DFT results

1. Cs2AgCoI2Cl4 [C2/m]: r²SCAN enthalpy of formation -1.26 eV/atom
2. zinc-blende BeSe, C atom occupying a Be lattice site, sublattice concentration 1/27: r²SCAN lattice parameter along the a axis 5.165 Å, average bond length at the dopant site (4 nearest neighbors) 2.274 Å, volumetric strain based on volume per atom 0.146 %
3. LaPt4Au8 [I4/mmm]: HSE06 density of states within about 0.4 eV of the Fermi energy 0.305 states/eV per atom, arithmetic mean of the Voigt and Reuss shear moduli 39.76 GPa, polycrystalline Young's modulus (Hill) 109.2 GPa, elastic constant C11 241.3 GPa, elastic constant C12 93.40 GPa, elastic constant C13 113.5 GPa
4. scheelite-type YVO4, W atom occupying a vanadium lattice site, sublattice concentration 1/4: PBEsol+SOC net magnetic moment of the simulation cell (spin only) 0.995 μ_B, highest spin magnetic moment among all atomic sites 0.359 μ_B, largest magnitude of the atomic orbital moment μ_L 0.001 μ_B
5. InSbTe2 [R3m]: PBEsol bulk modulus 34 GPa
6. Ba4GeBr4 [C2/m], neutral Ge-on-Br antisite defect (5-fold site), 27-atom host supercell: r2SCAN+rVV10 (remark: doubtful: the moment doesn't fit the electron count, so bands are partly filled on this k-mesh) net magnetic moment of the simulation cell (spin only) 2.001 μ_B, highest spin magnetic moment among all atomic sites 0.943 μ_B
7. LaYCo2 [Amm2]: OFR2 density of states within about 0.2 eV of the Fermi energy 0.974 states/eV per atom, average electron speed at the Fermi level 1.762 10⁵ m/s
8. ScZnIn2 (001) [Cmcm], film 12.4 angstroms in thickness: r2SCAN+rVV10 density of states within about 0.2 eV of the Fermi energy 0.681 states/eV per atom
9. Ba2Au3 (11-20) [R-3m], film 11.9 angstroms in thickness: HSEsol E_vac − E_F 2.82 eV
10. CuP3O8 [C2/m]: r²SCAN average volume per atom 12.1 Å3/atom
11. Rh2Pt9Au [P4/mmm], Ag atom occupying a Rh lattice site, sublattice concentration 1/4: vdW-DF2 density of states within about 0.4 eV of the Fermi energy 1.606 states/eV per atom
12. ordered Sn0.25Ge0.75 [P-1], Pb atom occupying a Sn lattice site (next to 2 Ge and 2 Sn), sublattice concentration 1/8: LDA (remark: doubtful: it includes the strain energy of another functional's geometry) energy of substitution 0.52 eV
13. D022 TaAl3: PBEsol average volume per atom 15.6 Å3/atom [experiment: volume 15.75 Å³/atom (293 K, diffraction)]
14. CrCo5Ga4 (101) [P4/mmm], film 8.3 angstroms in thickness: optPBE-vdW E_vac − E_F 4.39 eV
15. CsNaSb (100) [I4/mmm], film 5.5 angstroms in thickness: r²SCAN ionization potential 1.54 eV
16. CoO [P6_3mc]: HSEsol (remark: not the ground state) magnetic moment 1.50 μB/atom
17. CoCu5Sn6 [R-3]: rVV10 (remark: doubtful: it includes the strain energy of another functional's geometry) enthalpy of formation 0.01 eV/atom
18. GdYPd6In [P3m1]: MACE-MPA-0 (machine-learned potential) transverse elastic wave velocity in the polycrystal 1.451 km s⁻¹, Θ_D (elastic) 182.2 K
19. Ta2WCu [P4/mmm]: PBEsol bulk modulus 224 GPa
20. MgHf4InN2 [P-6m2], neutral N-site vacancy, 32-atom host supercell: r²SCAN average outward relaxation of the first-neighbor shell around the defect 0.027 Å, displacement d_max of the most displaced host atom 0.048 Å
21. Zn3Se2Te [Cc], (010) surface, 18.4 Å film: HSE06 calculated lowest direct bandgap 2.423 eV
22. SrTeO4 [P2/c]: MACE-MPA-0 (machine-learned potential) arithmetic mean of the Voigt and Reuss shear moduli 33.48 GPa, polycrystalline Young's modulus (Hill) 88.81 GPa, Poisson's ratio (Hill) 0.326, longitudinal sound velocity v_l (polycrystalline) 5.043 km s⁻¹, transverse elastic wave velocity in the polycrystal 2.560 km s⁻¹, Θ_D (elastic) 345.4 K
23. Ca4Ag2Ga [R-3m]: r²SCAN average volume per atom 28.0 Å3/atom
24. PtNi2Cu3 (11-20) [P3m1], film 6.5 angstroms in thickness: PBEsol magnetic moment 0.19 μB/atom